Crystal & Space group & System & Theory & Remark & Maximum zone-center phonon frequency (no LO-TO splitting) [1/cm] & lab value \\
\hline
B1 InN & - & -0.8% equibiaxial strain in (110) & optB88-vdW & without LO-TO splitting & 266 & InN (F-43m): highest zone-centre phonon 457 cm⁻¹ (film, Raman scattering) \\
NaLiBe2As2 & P-3m1, No. 164 & - & PET-OMat-S (machine-learned potential) & without LO-TO splitting & 584 & - \\
Ti2MoS4Se2 & P-6m2 & - & HSE06+D3(BJ) & without LO-TO splitting & 448 & - \\
NiCuSb2 & P-3m1 & +2% biaxial strain in the (11-20) plane, other dimensions held & HSE & without LO-TO splitting & 201 & - \\
Al4InNPAs3 & Cm, No. 8 & - & GGA-PBEsol & without LO-TO splitting & 691 & - \\
TaVMoRu & F-43m & - & HSE & without LO-TO splitting & 252 & - \\
B20 PtAl & - & applied [110]–[001] shear of +0.75% & GGA-PBEsol & without LO-TO splitting & 346 & - \\
LiCo2GaS4 & I-42m, No. 121 & - & GGA-PBEsol & without LO-TO splitting & 430 & - \\
RbMgScCl6 & P312, No. 149 & - & PET-OMAD-S (machine-learned potential) & without LO-TO splitting & 343 & - \\
Pt2AgZn & P4/mmm & - & HSE & without LO-TO splitting & 215 & - \\
CaAgSb & F-43m, No. 216 & - & vdW-DF-cx & without LO-TO splitting & 186 & - \\
Na2BaSrSb2 & P-4m2, No. 115 & at the lattice parameters of Na2BaSrAs2 & GGA-PBEsol & without LO-TO splitting & 189 & - \\
Ga3AlP2Sb2 & Cmm2, No. 35 & uniaxial [001] strain of +1.5% & SevenNet-0 (machine-learned potential) & without LO-TO splitting & 366 & - \\
AsSeCl & P3m1, No. 156 & under 2 GPa pressure & rVV10 & without LO-TO splitting & 268 & - \\
Ga2S3 & Imm2, No. 44 & - & r²SCAN & without LO-TO splitting & 405 & Ga2S3 (Cc): highest zone-centre phonon 407 cm⁻¹ (powder, Raman scattering) \\
AsNbO4 & Cmc21, No. 36 & - & GGA-PBEsol & without LO-TO splitting & 880 & - \\
TaMnFeSn & F-43m & - & HSE & without LO-TO splitting & 306 & - \\
Pb5Se4Te & C2/m, No. 12 & uniaxial [001] strain of +0.75% & GGA-PBEsol & without LO-TO splitting & 134 & - \\
MgCo5 & P-62m, No. 189 & - & GGA-PBEsol & without LO-TO splitting & 376 & - \\
CdHg4Se3Te2 & Imm2, No. 44 & +0.8% equibiaxial strain in (001) & SOGGA & without LO-TO splitting & 172 & - \\
In4As3Sb & Amm2 & - & r²SCAN & without LO-TO splitting & 212 & - \\
inverse Heusler Fe2CoSi & - & - & HSE & doubtful: the run may have ended in a false, metastable or unconverged electronic or spin state; without LO-TO splitting & 315 & - \\
Ga4P2AsSb & P-4m2 & - & r²SCAN & without LO-TO splitting & 359 & - \\
GeS & P3m1, No. 156 & - & r²SCAN+rVV10 & doubtful: it relaxed to a cell whose proportions differ from the given one's by over 8%; without LO-TO splitting & 376 & - \\